crystal; space group; case; experimental value; functional; remark; result
Ba3BPO3; P63/mmc; ε_biax = +1% in the (0001) plane; -; GGA-PBEsol; -; static ε_r 16.8
strontium calcium rhodium oxide SrCaRh3O8; R3m; -; -; r2SCAN meta-GGA; -; net magnetization 0.07 μB per atom
HfZrAs3Se; P4mm; ε_biax = +3% in the (110) plane; -; DFT-LDA; -; "unit cell dimension a 3.762 Å; unit cell dimension c 8.144 Å; mass per unit volume 8.271 g/cm³; average nearest-neighbour interatomic distance 2.711 Å; minimum distance from Hf to its nearest neighbors 2.765 Å; d_max from Hf to its first coordination shell 2.895 Å"
bismuth indium selenide BiInSe3; -; sheet, under an in-plane biaxial strain of +3%; -; GGA-PBEsol; without LO-TO splitting; highest-frequency Γ mode without LO–TO splitting 183 cm⁻¹
intermetallic NiCuAl; Cm; -; -; GGA-PBE; -; electronic density of states near the Fermi level (within about 0.2 eV) 0.506 states/eV per atom
SnPtS4; -; sheet, +1.2% biaxial strain in its plane; -; GGA-PBE; -; calculated electronic band gap 1.30 eV
zinc-blende GaN; F-43m; -; GaN (P63mc): volume 11.52 Å³/atom (diffraction); GGA-PBE; -; V/N 11.8 A^3/atom
AlBN2; C2/m; -; -; LAK; -; calculated minimum direct band gap 3.794 eV